According to DFT-r2SCAN, the (100) surface plane of Lu4GeAs3 (Pm-3m, cubic) has a surface energy of 0.8 J/m².
According to r2SCAN+rVV10, La3Sb2Te3 (I4/mmm) has a formation energy of -1.6 eV per atom.
At the DFT-r2SCAN level, the (100) surface plane of Mg2RhPdIn2 (P-4m2, tetragonal) shows a work function of 3.8 eV.
According to DFT-r2SCAN, Pr4Sn3Sb8 (C2/m, monoclinic) (non-spin-polarized) has a density of 7.05 g/cm³ and a states at Fermi level of 0.317 per eV per atom.
At the DFT-r2SCAN level, Ga2BP3N8 (R3, rhombohedral) shows a density of 4.21 g/cm³, an energy above competing phases of -4 meV/atom and a cohesive energy of 4.94 eV/atom.
According to r2SCAN+D4, the (10-14) surface of PtP2 (R-3m) has a work function of 5.1 eV.
At the DFT-r2SCAN level, CaC2-type yttrium dicarbide shows a density of 4.49 g/cm³, a cohesive energy of 6.81 eV/atom and a states at Fermi level of 0.246 per eV per atom. Experimentally, it has a density of 4.528 g/cm³ (CaC2 type) and a cohesive energy of 6.81 eV per atom (tetragonal, atomization energy from thermochemical data at 298 K).
At the DFT-r2SCAN level, the (010) surface of Cs3GaSb2 (Immm) shows a surface energy of 0.1 J/m².
According to DFT-r2SCAN, ε-vanadyl phosphate (Cc, monoclinic) has a hydrostatic piezoelectric coefficient of 15.3 pC/N, a largest piezoelectric shear coefficient of 17.8 pC/N and a largest coupling of a shear thickness vibration of 13.7 %.
According to a learned potential, on a structure that the potential relaxed and DFT didn't, Ca3H3S (P3m1, trigonal) has a volume by a learned potential, on a structure that it relaxed and DFT didn't of 18.13 Å³ per atom, a formation energy by a learned potential, on a structure that it relaxed and DFT didn't of -0.892 eV per atom and an energy above rivals by a learned potential, on a structure that it relaxed and DFT didn't of 223 meV per atom.
According to DFT-r2SCAN, Mg4Ti2O3N3 (P-3m1, trigonal) has a ratio of the second-greatest to the greatest of the three principal plasma energies of 1, a share of sunlight that a flat surface absorbs of 71 %, a transmittance of daylight through a film 200 nm thick of 3 %, a plasmonic quality −ε1/ε2 at 555 nm of 0.00, a reflectance at 555 nm of 19 % and a contrast of the reflectance between polarisations at 555 nm of 12 points.
At the r2SCAN+U level, TiW3O8 (Pm, monoclinic) (temperature: 300, grain: 50) shows a lattice thermal conductivity along c at 300 K by the Boltzmann equation in r2SCAN+U of 7.00 W/(m K) and a share of the lattice thermal conductivity in r2SCAN+U at 300 K that is left in grains of 50 nm of 40 %.
At the r2SCAN's bands fitted to HSE06's (with spin-orbit coupling) level, Bi3ScS6 (R-3, rhombohedral) shows a band gap of the bands used, in HSE06 with spin-orbit coupling of 1.78 eV.
At the DFT-r2SCAN level, lithium orthotantalate (P2/c, monoclinic) shows a volume of 9 Å³ per atom. As measured, it has a volume of 9.40 Å³/atom (diffraction).
According to DFT-r2SCAN, ReGaGe (I4mm, tetragonal) has a formation energy of 0.0 eV per atom.
According to DFT-PBEsol, the (121) surface plane of PaSn4 (I4/m, tetragonal) has a surface energy of 0.8 J/m².
According to DFT-r2SCAN, Zn2PtO4 (P4122) has a volume of 11 Å³ per atom.
According to DFT-r2SCAN, the (111) surface of Th3As4 (P4/nmm) has a work function of 3.2 eV.
According to r2SCAN+U, Pt2TiO6 (Pbcn, orthorhombic) has a lattice thermal conductivity along a at 300 K by the Boltzmann equation in r2SCAN+U of 27.94 W/(m K), a lattice thermal conductivity along b at 300 K by the Boltzmann equation in r2SCAN+U of 20.14 W/(m K), a lattice thermal conductivity along c at 300 K by the Boltzmann equation in r2SCAN+U of 32.09 W/(m K), a lattice thermal conductivity in its best direction at 300 K by the Boltzmann equation in r2SCAN+U of 32.09 W/(m K), a free path beyond which half of the heat is carried at 300 K by the Boltzmann equation in r2SCAN+U of 139.0 nm and a mean lattice thermal conductivity with one isotope of each element at 300 K by the Boltzmann equation in r2SCAN+U of 26.96 W/(m K).
According to DFT-HSE06, hafnium germanate (I4_1/a, tetragonal) has a calculated band gap of 6.2 eV.
At the AMSET without the carriers' screening of phonons (r2SCAN's bands fitted to HSE06's, with spin-orbit coupling) level, FeTiTe (F-43m, cubic) (temperature: 300, bands: hse06, carriers: holes, doping: 19) shows a mobility of holes at 300 K by AMSET of 56 cm²/(V s), a mobility of holes at 300 K by AMSET along the second-best axis of 56 cm²/(V s), a share of polar phonons in the pure crystal's scattering of holes at 300 K of 77 %, a rate at which polar phonons scatter holes in the pure crystal at 300 K of 20.8 per ps, a mobility with 10¹⁹ holes per cm³ at 300 K by AMSET of 45 cm²/(V s) and a conductivity with 10¹⁹ holes per cm³ at 300 K by AMSET of 72 S/cm.
According to r2SCAN+rVV10, the (10-14) surface plane of sodium metavanadate (R-3, rhombohedral) has a surface energy of 0.6 J/m².
At the DFT-r2SCAN level, AgCd3 (P-6m2) shows a shear modulus of 26 GPa and a Young's modulus of 69 GPa.
According to an independent-particle absorption spectrum (r2SCAN, shifted to HSE06's gap), GaAsHCl (P3m1) has a calculated height of the onset of absorption above the band gap of 0.00 eV, a birefringence at 589 nm of 0.699 and a refractive index at 589 nm of 2.57.